DFT results

PBE predicts that a 2D form of ordered W0.5Mo0.5S2 (-0.75% uniaxial strain along a shortest lattice vector) has a theoretical direct band gap of 1.744 eV.
PBEsol predicts that Mg3MnO4 (C2/m) has a ΔHf of -2.4 eV per atom.
PET-OMAD-S+D3(BJ) (machine-learned potential) predicts that BiTaO4 (I41/amd) (-3% uniaxial strain along [001]) has an energy relative to the unstrained structure of 8.999 meV atom⁻¹ and a stress along the uniaxial loading direction (positive for tension) of -6.408 GPa.
r2SCAN+SOC predicts that cuprostibite (Cu2Sb) has a theoretical VBM–CBM gap of 0.0 eV. Measurements on it find a band gap of 0 eV (a metal, no gap).
PBEsol gives NiCdGa4Bi4 (C222) (at 4.5 GPa) a mean atomic volume of 22 Å3/atom.
MACE-MPA-0+D3(BJ) (machine-learned potential) gives AgNO3 (R3c) (-2% uniaxial strain along [0001]) (remark: doubtful: it relaxed to a cell whose proportions differ from the given one's by over 8%) a mean atomic volume of 13 Å3/atom. In the lab, unstrained AgNO3 (Pbca) shows a volume of 12.97 Å³/atom (diffraction).
LDA gives NaY2FeO6 (R-3) (-1.5% uniaxial strain along [0001]) a total magnetic moment per atom of 0.3 Bohr magnetons per atom.
MACE-MPA-0 (machine-learned potential) gives Fe7Ni (Cmmm) (remark: without LO-TO splitting) a highest Γ-point phonon frequency of 254 1/cm.
SevenNet-0 (machine-learned potential) predicts that HfTi6N7 (C2/m) (-1.6% uniaxial strain along [001]) has an energy relative to the unstrained structure of 1.787 meV atom⁻¹ and a stress along the uniaxial loading direction (positive for tension) of -3.569 GPa.
SevenNet-l3i5 (machine-learned potential) gives Cu5Sn3 (P-6m2) a ΔHf of 0.1 eV per atom.
SevenNet-l3i5 (machine-learned potential) gives Sr2ZrRuO6 (P4/mmm) a GH of 76.54 GPa, a VRH Young's modulus of 199.1 GPa, a C11 of 270.7 GPa, a C12 of 153.2 GPa, a C13 of 90.58 GPa and a C33 of 291.5 GPa.
PBE gives Co4Fe2InGe (P4/nmm) a ΔHf of -0.1 eV per atom.